Computed values

Compound  Symmetry  Case  Method  Result  lab value
spinel trisilicon tetranitride  -  -  HSE06@PBE  calculated largest gap near E_F 4.657 eV; calculated highest occupied to lowest unoccupied eigenvalue gap 4.657 eV  band gap = 4.8 eV (cubic spinel, powder, soft X-ray absorption and emission spectroscopy)
ScCu3 intermetallic  I4/mmm, no. 139  (100) surface, 7.9 Å thin film  GGA-PBEsol  electronic density of states near the Fermi level (within about 0.2 eV) 0.616 states/eV per atom  -
barium strontium silicide (Ba3SrSi8)  C2/m, no. 12  Ge_Si center (site 3 of 4), 1 in every 24 substituted  GGA-PBEsol  energy of substitution -0.12 eV  -
4H-ZnS  P63mc  As substituting for S (site 2 of 2), 1 in 16  GGA-PBEsol  unit-cell parameter a 3.786 Å; c-axis length 12.52 Å; ⟨d_NN⟩ (dopant site, 4-fold coordination) 2.387 Å; volume change per atom 0.762 %  -
WC-type NbN  P-6m2  (11-20) surface, 7.3 Å film  GGA-PBEsol  WF 4.10 eV  NbN (phase not stated): work function = 3.92 eV
yttrium scandium aluminum nitride (YScAl4N6)  Cm, no. 8  -  GGA-PBE  longitudinal sound speed in the polycrystalline material 8.639 km/s; aggregate shear-wave velocity V_S 4.965 km/s; Θ_D (elastic) 756.8 K  -
cadmium zinc telluride (CdZnTe2)  P-4m2, no. 115  neutral Zn_Te center, 32-atom host supercell, chemical potentials taken from the elemental phases  GGA-PBEsol  ΔE_f 3.02 eV  -
PtNi4Al5 intermetallic  P4/mmm, no. 123  -  GGA-PBEsol  K_0 179 GPa  -